Within RPBE, CdGePSb (space group R3m) is found to have an average DOS within approximately ±0.2 eV of the Fermi level of 0.519 states/eV per atom and an average v_F of 3.762 10⁵ m/s.

AgRe2 (space group Cmmm, #65) was studied in DFT (r2SCAN), where its average DOS within approximately ±0.2 eV of the Fermi level equals 0.828 states/eV per atom.

BiNbSe2Te2 (space group P-6m2) was studied in PW91, where its average DOS within approximately ±0.2 eV of the Fermi level equals 0.684 states/eV per atom.

Al5IrRh4 (space group P4/m, #83) was studied in BLYP, where its average DOS within approximately ±0.2 eV of the Fermi level equals 0.274 states/eV per atom.

Hf4N5Zr (space group I4/mmm, #139) (ε_biax = -2% in the (001) plane) was studied in DFT (r2SCAN), where its average DOS within approximately ±0.2 eV of the Fermi level equals 0.279 states/eV per atom and its half-trace of the in-plane stress tensor (compression negative) equals -15.37 GPa.

rocksalt LaS (space group Fm-3m, #225) (at 6 GPa) was studied in rSCAN, where its average DOS within approximately ±0.2 eV of the Fermi level equals 0.436 states/eV per atom and its average v_F equals 9.016 10⁵ m/s.

Within DFT-PBE, CInSnV (space group P3m1, #156) (at 0.5 GPa) is found to have an average DOS within approximately ±0.2 eV of the Fermi level of 0.651 states/eV per atom, a degree of spin polarisation around E_F of 37.54 % and a largest atomic spin magnetic moment of 0.394 μB.

Co2NiSi6 (space group P-3m1, #164) (at 6 GPa) was studied in DFT-PBEsol, where its average DOS within approximately ±0.2 eV of the Fermi level equals 0.210 states/eV per atom.

Within DFT-PBEsol, BaCaMn2Bi4 (space group P4mm) (-1% biaxial strain in the (100) plane) (remark: not the ground state; doubtful) is found to have an average DOS within approximately ±0.2 eV of the Fermi level of 0.656 states/eV per atom.

BaCuO4Pb (space group I4mm, #107) (ε_biax = +0.75% in the (100) plane) was studied in DFT-PBEsol, where its average DOS within approximately ±0.2 eV of the Fermi level equals 0.390 states/eV per atom and its strain energy equals 0.581 meV/atom.

Within revPBE, bcc Ti is found to have an average DOS within approximately ±0.2 eV of the Fermi level of 2.401 states/eV per atom and an average v_F of 2.826 10⁵ m/s.

Within DFT-PBE, A15 Nb3Os (space group Pm-3n, #223) (uniaxial strain ε = +1% along [001]) is found to have an average DOS within approximately ±0.2 eV of the Fermi level of 0.676 states/eV per atom, a strain energy of 1.768 meV/atom and an axial stress under uniaxial loading (tensile positive) of 3.610 GPa.

Within DFT (r2SCAN), Pd3CuSn4 (space group P-3m1) is found to have an average DOS within approximately ±0.2 eV of the Fermi level of 0.366 states/eV per atom.

RuCo3Si4 (space group R3) (+1% biaxial strain in the (0001) plane) was studied in r2SCAN+rVV10, where its average DOS within approximately ±0.2 eV of the Fermi level equals 0.469 states/eV per atom, its degree of spin polarisation around E_F equals -46.13 % and its largest atomic spin magnetic moment equals 0.545 μB.

hexagonal close-packed Mg was studied in DFT-PBEsol, where its average DOS within approximately ±0.2 eV of the Fermi level equals 0.388 states/eV per atom, its average v_F equals 10.03 10⁵ m/s and its melting temperature equals 935.5 K. In the lab, it shows a melting point of 651 °C (hcp, freezing point).

Within WC, BiGa (space group P63/mmc, #194) is found to have an average DOS within approximately ±0.2 eV of the Fermi level of 0.600 states/eV per atom.

Ca2CuO3 (space group Immm) (+1.2% shear strain between [001] and [100]) was studied in DFT (r2SCAN), where its average DOS within approximately ±0.2 eV of the Fermi level equals 0.115 states/eV per atom, its strain energy equals 0.278 meV/atom and its τ equals 0.594 GPa.

Se4Sn3Te2 (space group P-3m1, #164) (biaxially strained by +2% in the (0001) plane, cell otherwise fixed) was studied in PBE+D3(BJ) (remark: doubtful: the k-mesh, or the interpolation on it, may be too coarse), where its average DOS within approximately ±0.2 eV of the Fermi level equals 0.246 states/eV per atom.

Co2NbRu2Ta (space group Imm2, #44) was studied in AM05, where its average DOS within approximately ±0.2 eV of the Fermi level equals 1.371 states/eV per atom.

LaO (space group Fm-3m, #225) was studied in revPBE, where its average DOS within approximately ±0.2 eV of the Fermi level equals 0.416 states/eV per atom and its average v_F equals 8.512 10⁵ m/s.

Within DFT (r2SCAN), Hf2VC3 (space group I4/mmm) is found to have an average DOS within approximately ±0.2 eV of the Fermi level of 0.344 states/eV per atom.

L11 CuNi was studied in DFT-PBE (remark: doubtful), where its average DOS within approximately ±0.2 eV of the Fermi level equals 0.839 states/eV per atom, its degree of spin polarisation around E_F equals -29.65 % and its largest atomic spin magnetic moment equals 0.234 μB.

Pb2NbZrO6 (space group Fm-3m) (+1.5% uniaxial strain along [110]) was studied in DFT-PBE, where its average DOS within approximately ±0.2 eV of the Fermi level equals 0.388 states/eV per atom, its strain energy equals 0.805 meV/atom and its axial stress under uniaxial loading (tensile positive) equals 1.257 GPa.

Within DFT (r2SCAN), HfSe4Ti (space group P-6m2, #187) (remark: doubtful) is found to have an average DOS within approximately ±0.2 eV of the Fermi level of 0.170 states/eV per atom.

Within DFT-PBE, S5V2 (space group Cmmm, #65) is found to have an average DOS within approximately ±0.2 eV of the Fermi level of 0.516 states/eV per atom, a degree of spin polarisation around E_F of 15.19 % and a largest atomic spin magnetic moment of 0.632 μB.

Within optB88-vdW, HfTe2 (space group P-3m1) is found to have an average DOS within approximately ±0.2 eV of the Fermi level of 0.161 states/eV per atom and an average v_F of 3.602 10⁵ m/s.

Ag3Li3Sn2 (space group R3m, #160) (uniaxial strain ε = +0.5% along [1-100]) was studied in rSCAN, where its average DOS within approximately ±0.2 eV of the Fermi level equals 0.243 states/eV per atom.

Within DFT-PBEsol, CoNiSi (space group F-43m, #216) is found to have an average DOS within approximately ±0.2 eV of the Fermi level of 1.462 states/eV per atom, an average v_F of 2.077 10⁵ m/s and a degree of spin polarisation around E_F of -59.47 %.

Within DFT (r2SCAN), C3Hf5Si2 (space group C2/m, #12) (at 3 GPa) is found to have an average DOS within approximately ±0.2 eV of the Fermi level of 0.274 states/eV per atom.

Within DFT (LDA), Cu (space group Fm-3m) is found to have an average DOS within approximately ±0.2 eV of the Fermi level of 0.286 states/eV per atom, an average v_F of 11.22 10⁵ m/s, a G_VRH of 63.08 GPa, a Hill-averaged Young's modulus of 170.1 GPa, a C11 of 229.6 GPa and a C12 of 165.0 GPa. As measured, it has a shear modulus of 46 GPa (99.90% pure), a Young's modulus of 123 GPa (approximate), a C11 of 169 GPa and a C12 of 121.4 GPa (fcc).

Within DFT (r2SCAN), AuZr2 (space group I4/mmm) is found to have an average DOS within approximately ±0.2 eV of the Fermi level of 0.450 states/eV per atom and an average v_F of 4.479 10⁵ m/s.

AgCuCoSn (space group F-43m) (at 7.5 GPa) was studied in DFT (r2SCAN), where its average DOS within approximately ±0.2 eV of the Fermi level equals 0.286 states/eV per atom, its average v_F equals 7.754 10⁵ m/s and its degree of spin polarisation around E_F equals -12.65 %.